Calculated properties

formula, symmetry, system, functional, result, experiment
hexagonal nickel selenide, P6_3/mmc, "Al incorporated on the Ni sublattice (AlNi), 1 in every 16 substituted", DFT (PBEsol), unit cell dimension a 3.679 angstrom; length of lattice vector c 5.109 angstrom; mean dopant–neighbour distance over the 8 closest atoms 2.553 angstrom; relative change in mean atomic volume 1.612 %, -
Mg3SSe2, I-4m2, "Sb incorporated on the Se sublattice (SbSe), 25% Sb-doped", MS2, computed largest gap near EF 1.766 eV; computed E_LUMO − E_HOMO 0.000 eV, -
demicheleite-(Cl) (bismuth sulfochloride), -, -, PBEsol+D3, computed largest gap near EF 1.688 eV; computed E_LUMO − E_HOMO 1.688 eV, band gap 1.89 eV (experimental value quoted from Springer Materials)
rutile GeO2, P42/mnm, "(100) surface, 11.2 Å film", DFT (PBE), surface energy γ 0.8 J/m^2, -